Calculated properties

Crystal & Space group & measured & Method & Remark & Result \\
\hline
BaB$_{5}$C & P4mm, no. 99 & - & GGA-PBE & - & total magnetic moment per atom 0.00 μB per atom \\
NaSiBO$_{4}$ & I$\bar{4}$, no. 82 & - & an optimally tuned hybrid (PBE-based) & - & calculated E$_{g}$^dir − E$_{g}$ (optimally tuned hybrid) 0.05 eV; tuned SR EXX fraction 37.3 %; spatial spread of the Wannier orbital on which the hybrid functional is tuned 1.44 Å² \\
CsNbCl$_{6}$ & R$\bar{3}$m, no. 166 & - & r²SCAN & - & ρ 2.90 g/cm³ \\
NaGa4 & I4/mmm & volume 19.96 Å³/atom (diffraction) & r²SCAN, at 300 K with vibrations & - & vibrationally corrected r²SCAN volume at 300 K 20.01 A^3/atom \\
VSiAs & P4/nmm & - & r²SCAN & - & total magnetic moment per atom 0.00 μB per atom \\
CsSmS$_{2}$ & R$\bar{3}$m, no. 166 & - & r²SCAN+rVV10 & - & shear modulus 27.1 GPa; Young's modulus E 67.9 GPa \\
Gd$_{2}$PdSe$_{4}$ & I$\bar{4}$2d, no. 122 & - & r²SCAN & - & total magnetic moment per atom 0.00 μB per atom \\
MnFe$_{2}$S$_{4}$ & C2, no. 5 & - & r²SCAN & - & formation enthalpy -0.62 eV per atom \\
ZnV$_{2}$O$_{4}$ & I4$_{1}$/a, no. 88 & - & r²SCAN+U & - & calculated electronic band gap 1.39 eV \\
perovskite ErCrO$_{3}$ & - & - & PBEsol+DMFT at 600 K & 4f levels left out & relative spectral weight of the magnetic ions at the poorer edge of that gap 78 % \\
W$_{3}$IrB$_{3}$ & Cmcm, no. 63 & - & r²SCAN & - & formation enthalpy -0.32 eV per atom \\
CsAlO2 & Fd-3m & - & the RPA on formation and cohesion (on PBEsol's orbitals) & - & energy of formation from the elements within the RPA -2.80 eV per atom; cohesive energy E$_{coh}$ from ACFDT-RPA 4.97 eV per atom \\
Rb$_{2}$CoPdF$_{6}$ & P4/mmm, no. 123 & - & r²SCAN+U & - & ρ 5.00 g/cm³ \\
BaAg$_{2}$PbS$_{3}$ & P2$_{1}$/m, no. 11 & - & HSE & - & formation enthalpy -0.88 eV per atom \\
LuRh$_{2}$B$_{2}$ & Fddd, no. 70 & - & r²SCAN & - & volume 13.9 A^3/atom \\
CuMgSe3Te & P21 & - & r²SCAN & - & volume 22.4 A^3/atom \\
KY(SO$_{4}$)$_{2}$ & R$\bar{3}$, no. 148 & - & HSE & - & formation enthalpy -2.18 eV per atom \\
Ba2ZnB6O12 & R-3 & Ba2ZnB6O12 (P-1): volume 12.31 Å³/atom (diffraction) & r²SCAN & - & volume 11.4 A^3/atom \\
LaIrH$_{6}$ & Pa$\bar{3}$, no. 205 & - & r²SCAN & - & total magnetic moment per atom 0.00 μB per atom \\
EuAu$_{6}$Si$_{3}$ & C2/m, no. 12 & - & r²SCAN & - & maximum magnetic moment on an individual atom 6.75 μB; magnetic polarization J 0.00 T; abs(P(E$_{F}$)) 0.0 %; energy advantage of parallel spin alignment over the best alternative arrangement -1 meV per magnetic atom \\
SrHfO$_{3}$ & R$\bar{3}$c, no. 167 & SrHfO3 (monoclinic): formation enthalpy -1827 kJ/mol & PBE0 & - & formation enthalpy -3.47 eV per atom \\
Cu$_{2}$ZnGa$_{2}$S$_{5}$ & C222, no. 21 & - & HSE & - & calculated electronic band gap 2.19 eV \\
Ca$_{2}$VO$_{4}$ & I4/mmm, no. 139 & - & r²SCAN & - & ρ 3.91 g/cm³; energy above the convex hull of competing phases 17 meV atom⁻¹; cohesive energy of the solid 5.95 eV per atom; DOS(E$_{F}$) 0.23 per eV per atom \\
Ba$_{6}$V$_{2}$W$_{2}$O$_{17}$ & P6$_{3}$/mmc, no. 194 & - & r²SCAN & - & volume 15.4 A^3/atom \\